First-principles data

rev-vdW-DF2 predicts that alpha-GeSe (Pnma, No. 62) has a lattice constant a of 11.12 Å, a lattice constant b of 3.904 Å, a lattice constant c of 4.355 Å, a density of 5.326 g/cm³, a mean distance to the nearest neighbour of 2.576 Å and a mean spacing of the layers of 5.561 Å. Measurements on GeSe (Pnma) find a = 10.818, b = 3.833, c = 4.388 Å (powder XRD, on the paper's own axes) and a density of 5.6 g/cm³ (orthorhombic, 298 K). r²SCAN gives LiC (Immm, No. 71) a lattice constant a of 3.606 Å, a lattice constant b of 4.815 Å and a lattice constant c of 5.345 Å. In the lab, LiC (Immm) shows a = 3.652, b = 4.831, c = 5.434 Å (diffraction, on the paper's own axes). PBEsol predicts that B33 ZrNi (Cmcm) has a lattice constant a of 3.255 Å, a lattice constant b of 9.863 Å, a lattice constant c of 4.019 Å, a density of 7.719 g/cm³, a mean distance to the nearest neighbour of 2.617 Å and a shortest distance between two atoms of 2.590 Å. Experimentally, it has a = 3.262, b = 9.972, c = 4.103 Å (orthorhombic Cmcm, 300 K, powder XRD, on the paper's own axes). PBE predicts that Zr incorporated on the Ca sublattice in LiCaCu4 (Cmmm, No. 65) (16.7% zirconium, +0.5% biaxial epitaxial strain on (100), i.e. {11-20} referred to the hexagonal parent cell) has a lattice constant a of 4.986 Å, a lattice constant b of 9.297 Å, a lattice constant c of 4.195 Å, a mean distance from the doped site to its 18 nearest neighbours of 3.141 Å and a change in volume per atom of -0.590 %. PBE predicts that S substituting for N in Ge3N4 (I-43d) (1 in 16) has a lattice constant a of 7.021 Å, a mean distance from the doped site to its 3 nearest neighbours of 2.270 Å and a change in volume per atom of 5.465 %. PBEsol predicts that TaNbN2 (Pmma, No. 51) has a lattice constant a of 5.533 Å, a lattice constant b of 2.952 Å and a lattice constant c of 5.113 Å. PBE+D3(BJ) predicts that WMoS2Te2 (Cm, No. 8) has a lattice constant a of 12.93 Å, a lattice constant b of 3.323 Å, a lattice constant c of 5.757 Å, a density of 8.137 g/cm³, a mean distance to the nearest neighbour of 2.511 Å and a β of the conventional cell of 98.56 °. r²SCAN gives C incorporated on the N sublattice (site 1 of 8) in SnGe3Si2N8 (Pm, No. 6) (dopant: C, 12.5%) a lattice constant a of 8.010 Å, a lattice constant b of 3.047 Å, a lattice constant c of 8.226 Å, a mean distance from the doped site to its 3 nearest neighbours of 1.960 Å and a change in volume per atom of 1.810 %. r²SCAN gives rock-salt ZrN a lattice constant a of 4.588 Å, a density of 7.239 g/cm³, a mean distance to the nearest neighbour of 2.294 Å and a shortest distance between two atoms of 2.294 Å. As measured, it has a = 4.577 Å (fcc) and a density of 7.349 g/cm³ (NaCl type, X-ray density). PBE predicts that Zn incorporated on the Al sublattice (site 1 of 2) in GaAl2Sb3 (P3m1, No. 156) (dopant: Zn, 25%) has a lattice constant a of 4.396 Å, a lattice constant c of 10.71 Å, a mean distance from the doped site to its 4 nearest neighbours of 2.662 Å and a change in volume per atom of -0.955 %. r2SCAN+D3(BJ) gives N incorporated on the S sublattice in W2SSe3 (P3m1, No. 156) (1 in every 4 substituted) a lattice constant a of 3.250 Å, a lattice constant c of 12.86 Å, a mean distance from the doped site to its 3 nearest neighbours of 2.004 Å and a change in volume per atom of -1.164 %. PBE gives Zr incorporated on the Sc sublattice (site 2 of 2) in YSc2InN4 (I-4m2, No. 119) (1 in every 8 substituted) a lattice constant a of 4.672 Å, a lattice constant c of 9.344 Å, a mean distance from the doped site to its 6 nearest neighbours of 2.268 Å and a change in volume per atom of 0.492 %. r²SCAN gives B2 IrAl (Pm-3m, No. 221) a lattice constant a of 2.993 Å. Measurements on it find a = 2.983 Å (powder). PBEsol gives Cu10Hg2Sb4S13 (I-42m) a lattice constant a of 10.27 Å and a lattice constant c of 10.64 Å. PBEsol predicts that CaMg2Sb2 (P-3m1, No. 164) has a lattice constant a of 4.642 Å and a lattice constant c of 7.463 Å. In the lab, it shows a = 4.66, c = 7.58 Å (Al2CaSi2 type, X-ray diffraction). PBEsol predicts that B1 PbS has a lattice constant a of 5.904 Å, a density of 7.722 g/cm³, a mean distance to the nearest neighbour of 2.952 Å and a shortest distance between two atoms of 2.952 Å. In experiments on it, a = 5.936 Å (halite, 298 K) and the density is 7.5 g/cm³ (300 K). PBE+D3(BJ) gives tetradymite-type Sb2SeTe2 (R-3m) a lattice constant a of 4.188 Å, a lattice constant c of 29.30 Å, a density of 6.465 g/cm³, a mean distance to the nearest neighbour of 2.987 Å and a mean spacing of the layers of 9.768 Å. As measured, it has a = 4.188, c = 29.937 Å (302 K, diffraction). PBE gives Al incorporated on the Si sublattice (next to 4 Si and 4 Ti) in Ti3WSi8 (Pm, No. 6) (1 in every 32 substituted) a lattice constant a of 3.552 Å, a lattice constant b of 7.159 Å, a lattice constant c of 6.992 Å, a mean distance from the doped site to its 8 nearest neighbours of 2.627 Å and a change in volume per atom of 0.219 %. LDA gives In6PAs5 (C222, No. 21) a lattice constant a of 5.981 Å, a lattice constant b of 17.94 Å and a lattice constant c of 5.983 Å. PBEsol gives Ni2CuZn (Fm-3m) a lattice constant a of 5.627 Å. PBEsol predicts that Te substituting for P in wurtzite InP (P63mc) (1 in 18) has a lattice constant a of 4.183 Å, a lattice constant c of 6.854 Å, a mean distance from the doped site to its 4 nearest neighbours of 2.857 Å and a change in volume per atom of 2.320 %. r²SCAN gives Hf incorporated on the Pa sublattice in PaPt3 (P63/mmc, No. 194) (1 in every 6 substituted) a lattice constant a of 5.704 Å, a lattice constant c of 5.019 Å, a mean distance from the doped site to its 12 nearest neighbours of 2.895 Å and a change in volume per atom of -1.716 %. PBE+D3(BJ) predicts that SiSSe (P3m1, No. 156) has a lattice constant a of 3.371 Å and a lattice constant c of 5.875 Å. PBE gives Mo incorporated on the Ti sublattice in B2 TiZn (1 in every 16 substituted) a lattice constant a of 3.140 Å, a mean distance from the doped site to its 8 nearest neighbours of 2.748 Å and a change in volume per atom of -0.454 %.